Computed values

delta′-niobium nitride (P6₃/mmc), 12 GPa by PBEsol => ρab (phonon-limited, 300 K) 13.48 μΩ-cm, c-axis electron-phonon resistivity at 300 K 11.15 μΩ-cm, electron-phonon interaction constant lambda 0.178, average distance an electron travels between collisions at 300 K 17.32 nm [lab value: NbN (fcc, Fm-3m) at ambient pressure: resistivity 78 μΩ cm; NbN (phase not stated) at ambient pressure: electron–phonon coupling constant 0.95 (femtosecond pump-probe reflectivity)]
AgAl (P6₃/mmc) by PBEsol (remark: doubtful) => ρab (phonon-limited, 300 K) 9.525 μΩ-cm, c-axis electron-phonon resistivity at 300 K 10.02 μΩ-cm, electron-phonon interaction constant lambda 0.458
Nb2SC MAX phase (P63/mmc) by PBEsol => ρab (phonon-limited, 300 K) 21.89 μΩ-cm, c-axis electron-phonon resistivity at 300 K 66.14 μΩ-cm, electron-phonon interaction constant lambda 0.650, average distance an electron travels between collisions at 300 K 4.649 nm
LaNi₂Si₂ (I4/mmm) by PBEsol => ρab (phonon-limited, 300 K) 32.45 μΩ-cm, c-axis electron-phonon resistivity at 300 K 18.20 μΩ-cm, electron-phonon interaction constant lambda 0.455, average distance an electron travels between collisions at 300 K 5.398 nm
RuO2 (P42/mnm), -0.5% uniaxial strain along [001] by PBEsol => ρab (phonon-limited, 300 K) 42.10 μΩ-cm, c-axis electron-phonon resistivity at 300 K 43.45 μΩ-cm, electron-phonon interaction constant lambda 1.116, average distance an electron travels between collisions at 300 K 4.273 nm [lab value: unstrained RuO2 (P42/mnm): resistivity 50 μΩ cm (approximate value), resistivity 36 μΩ cm (along c, 295 K, AC four-probe)]
hcp Zn (P63/mmc), at 15 GPa by PBEsol => ρab (phonon-limited, 300 K) 3.296 μΩ-cm, c-axis electron-phonon resistivity at 300 K 3.126 μΩ-cm, electron-phonon interaction constant lambda 0.238, average distance an electron travels between collisions at 300 K 29.99 nm [lab value: Zn (P63/mmc) at ambient pressure: resistivity 5.91 μΩ cm (in the basal plane, 298 K), resistivity 6 μΩ cm (along c, heading says room temperature, text says near 0 C); Zn (hcp, P63/mmc) at ambient pressure: electron–phonon coupling constant 0.38]
HfTaCN (P4/mmm) by PBEsol => ρab (phonon-limited, 300 K) 15.18 μΩ-cm, c-axis electron-phonon resistivity at 300 K 15.41 μΩ-cm, electron-phonon interaction constant lambda 0.759, average distance an electron travels between collisions at 300 K 4.957 nm
AlB2-type zirconium diboride (P6/mmm) by r2SCAN => ρab (phonon-limited, 300 K) 4.824 μΩ-cm, c-axis electron-phonon resistivity at 300 K 5.901 μΩ-cm, electron-phonon interaction constant lambda 0.126, average distance an electron travels between collisions at 300 K 47.43 nm [lab value: resistivity 10 μΩ cm (AlB2-type hexagonal, ceramic, 300 K, four-probe ac resistivity), resistivity 9.2 μΩ cm (hexagonal)]